{"compound": "FeCo2Ga3", "space_group": "P4/mmm", "method": "DFT-PBEsol", "lattice parameter a [Å]": 2.844, "c lattice constant [Å]": 8.517, "density ρ [g/cm³]": 9.231, "avg. NN distance rNN [Å]": 2.454, "smallest first-neighbour distance of iron [Å]": 2.454, "d_max from Fe to its first coordination shell [Å]": 2.454}
{"compound": "Ca2AuO2I", "space_group": "R-3m", "method": "DFT-r2SCAN", "lattice parameter a [Å]": 3.884, "c lattice constant [Å]": 29.74, "density ρ [g/cm³]": 5.591, "avg. NN distance rNN [Å]": 2.326, "smallest first-neighbour distance of oxygen [Å]": 2.016, "d_max from O to its first coordination shell [Å]": 2.016}
{"compound": "C7H11NO5", "space_group": "P-1", "system": "-1% uniaxial strain along [010]", "method": "r²SCAN+D3(BJ)", "lattice parameter a [Å]": 6.628, "b-axis lattice constant [Å]": 6.929, "c lattice constant [Å]": 9.758, "density ρ [g/cm³]": 1.531, "avg. NN distance rNN [Å]": 1.093, "smallest first-neighbour distance of carbon [Å]": 1.079}
{"compound": "U2BiN2", "space_group": "I4/mmm", "method": "DFT-PBEsol", "lattice parameter a [Å]": 3.853, "c lattice constant [Å]": 12.32, "density ρ [g/cm³]": 12.95, "avg. NN distance rNN [Å]": 2.456, "smallest first-neighbour distance of nitrogen [Å]": 2.231, "d_max from N to its first coordination shell [Å]": 2.231, "lab value": "a = 3.929 Å"}
{"compound": "CoNi3Si8", "space_group": "Cmmm", "system": "+1.5% biaxial strain in the (010) plane", "method": "DFT-r2SCAN", "lattice parameter a [Å]": 7.671, "b-axis lattice constant [Å]": 10.52, "c lattice constant [Å]": 3.838, "density ρ [g/cm³]": 4.929, "avg. NN distance rNN [Å]": 2.309, "smallest first-neighbour distance of cobalt [Å]": 2.295}
{"compound": "ordered Si0.5Ge0.3Sn0.2", "space_group": "Cm", "system": "-0.75% uniaxial strain along [001]", "method": "DFT-r2SCAN", "lattice parameter a [Å]": 13.41, "b-axis lattice constant [Å]": 4.044, "c lattice constant [Å]": 9.827, "density ρ [g/cm³]": 4.253, "avg. NN distance rNN [Å]": 2.420, "smallest first-neighbour distance of tin [Å]": 2.583}
{"compound": "LaCeNi2Bi2", "space_group": "P-4m2", "method": "DFT-PBEsol", "lattice parameter a [Å]": 4.642, "c lattice constant [Å]": 6.562, "density ρ [g/cm³]": 9.563, "avg. NN distance rNN [Å]": 2.826}
{"compound": "La2AgAs2O", "space_group": "C2/m", "system": "+0.8% uniaxial strain along [001]", "method": "DFT-HSE06", "lattice parameter a [Å]": 15.45, "b-axis lattice constant [Å]": 4.374, "c lattice constant [Å]": 11.12, "density ρ [g/cm³]": 6.802, "avg. NN distance rNN [Å]": 2.485, "smallest first-neighbour distance of lanthanum [Å]": 2.372}
{"compound": "monoclinic BaBiO3", "space_group": "C2/m", "method": "DFT-HSE06", "lattice parameter a [Å]": 10.61, "b-axis lattice constant [Å]": 6.137, "c lattice constant [Å]": 6.185, "density ρ [g/cm³]": 7.968, "avg. NN distance rNN [Å]": 2.246, "conventional unit cell angle β [degrees]": 125.3, "lab value": "a = 4.354 Å (perovskite, pseudo-cubic cell parameter of monoclinic crystal, powder x-ray diffraction, on the paper's own axes); BaBiO3 (orthorhombic): density 7.88 g/cm³"}
{"compound": "FeNi2Se4", "space_group": "C2/m", "system": "spins 120° spiral", "method": "DFT-PBEsol", "lattice parameter a [Å]": 11.55, "b-axis lattice constant [Å]": 3.569, "c lattice constant [Å]": 6.069, "density ρ [g/cm³]": 7.432, "avg. NN distance rNN [Å]": 2.367}
{"compound": "C6H4N2Se", "space_group": "P21/c", "system": "at 1.5 GPa", "method": "r²SCAN+D3(BJ)", "lattice parameter a [Å]": 7.462, "b-axis lattice constant [Å]": 7.313, "c lattice constant [Å]": 10.86, "density ρ [g/cm³]": 2.165, "avg. NN distance rNN [Å]": 1.195, "smallest first-neighbour distance of carbon [Å]": 1.080}
{"compound": "C6H11Cl3O2", "space_group": "P21/c", "system": "at 1 GPa", "method": "HSE06+D3", "lattice parameter a [Å]": 12.30, "b-axis lattice constant [Å]": 4.868, "c lattice constant [Å]": 15.96, "density ρ [g/cm³]": 1.753, "avg. NN distance rNN [Å]": 1.166, "smallest first-neighbour distance of oxygen [Å]": 0.979}
{"compound": "Pt3Cu3Al2", "space_group": "Pmmm", "method": "DFT-r2SCAN", "lattice parameter a [Å]": 3.848, "b-axis lattice constant [Å]": 3.924, "c lattice constant [Å]": 7.109, "density ρ [g/cm³]": 12.84, "avg. NN distance rNN [Å]": 2.606}
{"compound": "Rb3K2CuAsP", "space_group": "R3m", "method": "DFT-HSE06", "lattice parameter a [Å]": 5.815, "c lattice constant [Å]": 26.55, "density ρ [g/cm³]": 3.230, "avg. NN distance rNN [Å]": 3.016}
{"compound": "ordered Ge0.5Sn0.5O2", "space_group": "C2", "method": "DFT-r2SCAN", "lattice parameter a [Å]": 5.367, "b-axis lattice constant [Å]": 9.504, "c lattice constant [Å]": 8.935, "density ρ [g/cm³]": 3.728, "avg. NN distance rNN [Å]": 1.787, "conventional unit cell angle β [degrees]": 93.42}
{"compound": "BaLaTi2O6", "space_group": "P4/mmm", "system": "at 5 GPa", "method": "DFT-r2SCAN", "lattice parameter a [Å]": 3.940, "c lattice constant [Å]": 7.844, "density ρ [g/cm³]": 6.381, "avg. NN distance rNN [Å]": 2.117, "smallest first-neighbour distance of titanium [Å]": 1.942, "d_max from Ti to its first coordination shell [Å]": 1.980}
{"compound": "KAs4N3O6", "space_group": "P6/mmm", "method": "r²SCAN+D3(BJ)", "lattice parameter a [Å]": 5.227, "c lattice constant [Å]": 9.314, "density ρ [g/cm³]": 3.592, "avg. NN distance rNN [Å]": 1.755, "lab value": "a = 5.242, c = 9.486 Å (single crystal, 45 K, synchrotron single-crystal X-ray diffraction)"}
{"compound": "KAgC2N2", "space_group": "R-3m", "system": "-3% uniaxial strain along [1-100]", "method": "DFT-PBEsol", "lattice parameter a [Å]": 4.099, "c lattice constant [Å]": 28.01, "density ρ [g/cm³]": 2.384, "avg. NN distance rNN [Å]": 1.585, "smallest first-neighbour distance of silver [Å]": 2.008, "d_max from Ag to its first coordination shell [Å]": 2.008, "lab value": "unstrained KAgC2N2 (P-31c): density 2.36 g/cm³"}
{"compound": "Si3NbO8", "space_group": "Cmmm", "method": "DFT-PBEsol", "remark": "doubtful", "lattice parameter a [Å]": 7.896}
{"compound": "Nb3HfO8", "space_group": "Pmmm", "system": "-2% uniaxial strain along [100]", "method": "DFT-r2SCAN", "lattice parameter a [Å]": 2.960, "b-axis lattice constant [Å]": 6.906, "c lattice constant [Å]": 6.990, "density ρ [g/cm³]": 6.800, "avg. NN distance rNN [Å]": 2.028, "smallest first-neighbour distance of hafnium [Å]": 2.046}
{"compound": "HfSn2S6", "system": "two-dimensional crystal", "method": "DFT-r2SCAN", "lattice parameter a [Å]": 3.655, "b-axis lattice constant [Å]": 19.11, "avg. NN distance rNN [Å]": 2.557, "thickness d from the bottommost to the topmost atom [Å]": 2.923, "smallest first-neighbour distance of tin [Å]": 2.562, "d_max from Sn to its first coordination shell [Å]": 2.596}
{"compound": "Pt3AgCu4", "space_group": "Pmm2", "system": "-2% uniaxial strain along [010]", "method": "DFT-r2SCAN", "lattice parameter a [Å]": 2.732, "b-axis lattice constant [Å]": 7.385, "c lattice constant [Å]": 5.441, "density ρ [g/cm³]": 14.33, "avg. NN distance rNN [Å]": 2.587, "smallest first-neighbour distance of copper [Å]": 2.567}
{"compound": "TiSn2Se6", "system": "two-dimensional crystal", "method": "DFT-r2SCAN", "lattice parameter a [Å]": 3.750, "b-axis lattice constant [Å]": 19.71, "avg. NN distance rNN [Å]": 2.641, "thickness d from the bottommost to the topmost atom [Å]": 3.160, "smallest first-neighbour distance of titanium [Å]": 2.595, "d_max from Ti to its first coordination shell [Å]": 2.614}
{"compound": "Rb2SiSb2", "space_group": "Ibam", "method": "DFT-HSE06", "lattice parameter a [Å]": 7.673, "b-axis lattice constant [Å]": 14.68, "c lattice constant [Å]": 7.033, "density ρ [g/cm³]": 3.711, "avg. NN distance rNN [Å]": 3.046, "smallest first-neighbour distance of silicon [Å]": 2.604}
{"compound": "WV2C", "space_group": "Cmcm", "system": "+3% uniaxial strain along [100]", "method": "DFT-r2SCAN", "lattice parameter a [Å]": 3.115, "b-axis lattice constant [Å]": 8.600, "c lattice constant [Å]": 6.828, "density ρ [g/cm³]": 10.81, "avg. NN distance rNN [Å]": 2.232, "smallest first-neighbour distance of vanadium [Å]": 2.171}
{"compound": "PtCo2CuRuAl5", "space_group": "Cm", "system": "-1.5% uniaxial strain along [010]", "method": "DFT-r2SCAN", "lattice parameter a [Å]": 12.07, "b-axis lattice constant [Å]": 3.947, "c lattice constant [Å]": 6.900, "density ρ [g/cm³]": 7.388, "avg. NN distance rNN [Å]": 2.439, "smallest first-neighbour distance of aluminum [Å]": 2.351}
{"compound": "SrBi2O4", "space_group": "C2/m", "system": "at 3 GPa", "method": "r²SCAN+D3(BJ)", "lattice parameter a [Å]": 18.73, "b-axis lattice constant [Å]": 4.299, "c lattice constant [Å]": 5.765, "density ρ [g/cm³]": 8.158, "avg. NN distance rNN [Å]": 2.130, "smallest first-neighbour distance of oxygen [Å]": 2.011, "lab value": "SrBi2O4 (C2/m): a = 19.301, b = 4.356, c = 6.105 Å (X-ray powder diffraction, on the paper's own axes); SrBi2O4 (C2/m) at ambient pressure: density 7.392 g/cm³ (from XRD lattice parameters)"}
{"compound": "MgCd2Zn3S6", "space_group": "P3m1", "system": "P3m1 order with 14% unlike pairs", "method": "DFT-HSE06", "lattice parameter a [Å]": 3.953, "c lattice constant [Å]": 19.55, "density ρ [g/cm³]": 4.003, "avg. NN distance rNN [Å]": 2.399}
{"compound": "Ti2VTe4", "space_group": "P-1", "method": "DFT-PBEsol", "lattice parameter a [Å]": 3.700, "b-axis lattice constant [Å]": 6.802, "c lattice constant [Å]": 7.323, "density ρ [g/cm³]": 6.884, "avg. NN distance rNN [Å]": 2.700}
{"compound": "Zr4S2Se5Te", "space_group": "P3m1", "system": "-1.5% biaxial strain in the (0001) plane", "method": "r²SCAN+D3(BJ)", "lattice parameter a [Å]": 3.719, "c lattice constant [Å]": 24.90, "density ρ [g/cm³]": 5.299, "avg. NN distance rNN [Å]": 2.653, "smallest first-neighbour distance of tellurium [Å]": 2.893, "d_max from Te to its first coordination shell [Å]": 2.893}
{"compound": "ordered In0.375Ga0.625As", "space_group": "R3m", "system": "at 1 GPa", "method": "DFT-r2SCAN", "lattice parameter a [Å]": 4.102, "c lattice constant [Å]": 80.72, "density ρ [g/cm³]": 5.475, "avg. NN distance rNN [Å]": 2.479, "smallest first-neighbour distance of gallium [Å]": 2.433, "d_max from Ga to its first coordination shell [Å]": 2.491}
{"compound": "CdMnSSe", "space_group": "Pmm2", "system": "spins ferromagnetic", "method": "DFT-PBEsol", "lattice parameter a [Å]": 4.141, "b-axis lattice constant [Å]": 4.144, "c lattice constant [Å]": 11.45, "density ρ [g/cm³]": 4.706, "avg. NN distance rNN [Å]": 2.492}